* rock-salt CdO: B3LYP θ_D 350 K [observed: Debye temperature = 255 K (NaCl structure, diffraction, divalent-ion scattering factors, X-ray Debye-Waller factors)]
* Cs2HgSe8Sn3 (P2_12_12_1, no. 19): B3LYP (remark: it relaxed far from the starting structure) ΔH_f -0.69 eV/atom
* Cu3SbSe4 (I-42m): HSE06 volume per atom 22.9 Å³ per atom [observed: volume = 22.59 Å³/atom (diffraction)]
* sphalerite SeZn, geometry optimized with r2SCAN: HSE06 calculated smallest direct band-gap energy E_g,dir 2.42 eV [observed: band gap = 2.6 eV (cubic)]
* zinc-blende HgTe: PBE long-wavelength transverse optical (TO) phonon frequency 96.5 cm-1 [observed: zone-centre TO phonon = 116 cm⁻¹]
* zircon-type NdO4V: PBEsol a 7.338 Å, c-axis length 6.390 Å [observed: a = 7.329, c = 6.436 Å (zircon)]
* BaTi4O9 (Pmmn): r2SCAN+D3 calculated energy gap 3.25 eV [observed: band gap = 3.7 eV]
* Os2Sc (P6_3/mmc, no. 194): vdW-DF2 ΔH_f -0.47 eV/atom
* rock-salt CTa: PBE elastic stiffness constant C33 726 GPa, elastic stiffness constant C44 178 GPa, elastic stiffness constant C66 178 GPa [observed: C44 = 190 GPa (B1, single crystal, neutron data)]
* Pd2Ga (Pnma): AM05 volume per atom 14.3 Å³ per atom [observed: volume = 14.43 Å³/atom (295 K, diffraction)]
* Fe2SiO4 (Pnma): r2SCAN0 B_0 148 GPa [observed: bulk modulus = 135.1 GPa (fayalite, 298 K, isothermal)]
* matlockite-type BrFPb: rVV10 a 4.232 Å, c-axis length 7.658 Å [observed: a = 4.18, c = 7.59 Å (PbFCl type)]
* MnNb2O6 (Pbcn): PBE+U calculated energy gap 3.01 eV
* beta-brass (CuZn) (Pm-3m, no. 221): PBEsol ΔH_f -0.10 eV/atom [observed: formation enthalpy = -23 kJ/mol]
* MnGa4 (Im-3m): HSE06+D3 spin moment of manganese 2.65 μ_B [observed: ordered moment = 0.8 μB (cubic PtHg4 type, for Mn, 1.5 K, neutron powder diffraction)]
* PbCl2-type Cl2Sn: AM05 (remark: it relaxed far from the starting structure) a 7.981 Å, unit-cell parameter b 4.175 Å, c-axis length 16.208 Å [observed: a = 7.793, b = 4.43, c = 9.207 Å (diffraction, on the paper's own axes)]
* MgNb2O6 (Pbcn): HSE06+D3 calculated energy gap 5.32 eV [observed: optical gap = 4.2 eV (single crystal, 15 K, optical absorption edge)]
* Ir2S3 (Pbcn, no. 60): HSE06 calculated energy gap 1.84 eV
* Co3S4 (Fd-3m): LAK spin moment of cobalt 2.34 μ_B
* BaF4Mg (Cmc2_1, no. 36): HSEsol elastic stiffness constant C33 102 GPa, elastic stiffness constant C44 25.1 GPa, elastic stiffness constant C66 32.9 GPa
* I4Si (Pa-3, no. 205): SCAN volume per atom 45.1 Å³ per atom [observed: volume = 42.98 Å³/atom (diffraction)]
* natrotantite (Na2O11Ta4): r2SCAN+D3 volume per atom 11.9 Å³ per atom [observed: volume = 11.92 Å³/atom (293 K, diffraction)]
* rhombohedral AlLaO3: r2SCAN0 ΔH_f -3.71 eV/atom [observed: formation enthalpy = -3588 kJ/mol for La2Al2O6, or -3.7185 eV/atom (298 K)]
* CeCoIn5 (P4/mmm): revPBE+D3 B_0 76 GPa [observed: bulk modulus = 72.8 GPa]
* HLiO (P4/nmm, no. 129): r2SCAN volume per atom 8.8 Å³ per atom [observed: volume = 9.08 Å³/atom (diffraction)]
* magnetite (Fe3O4): RPBE shear modulus of a randomly oriented polycrystal 50.4 GPa, isotropic Young's modulus 137 GPa, Poisson's ratio (polycrystalline average) 0.354, elastic stiffness constant C11 212 GPa, elastic stiffness constant C12 128 GPa, elastic stiffness constant C13 128 GPa [observed: shear modulus = 60.3 GPa (magnetite, inverse spinel, single crystal, VRH average from single-crystal constants, GHz ultrasonic interferometry), Young's modulus = 230 GPa (cubic, 293 K, polycrystal average from single-crystal data), Poisson's ratio = 0.26 (magnetite, isotropic polycrystalline average), C11 = 275 GPa (magnetite, spinel, single crystal, 298 K), C12 = 106 GPa (magnetite, single crystal, 298 K)]
* AgIO3 (Pca2_1, no. 29), geometry from r2SCAN plus rVV10 nonlocal correlation: HSE06 with spin-orbit coupling calculated energy gap 3.78 eV [observed: band gap = 3.4 eV (approximate value)]
* rock-salt FRb (Fm-3m, no. 225): r2SCAN0 calculated energy gap 8.83 eV [observed: band gap = 10.3 eV (NaCl structure)]
* Bi12SiO20 (I23): revPBE elastic stiffness constant C33 81.7 GPa, elastic stiffness constant C44 7.9 GPa, elastic stiffness constant C66 7.9 GPa [observed: C44 = 25 GPa (295 K, piezoelectric resonance)]
* Li2O6TeW (P2_1/c, no. 14): SCAN a 5.375 Å, unit-cell parameter b 12.936 Å, c-axis length 8.475 Å, lattice angle β 124.85 deg
* NiPS3 (C2/m, no. 12): PBEsol (remark: in its own antiferromagnetic order) magnetization M 0.00 μ_B/atom
* lacunar spinel GaV4Se8 (F-43m): BEEF-vdW ΔH_f -0.72 eV/atom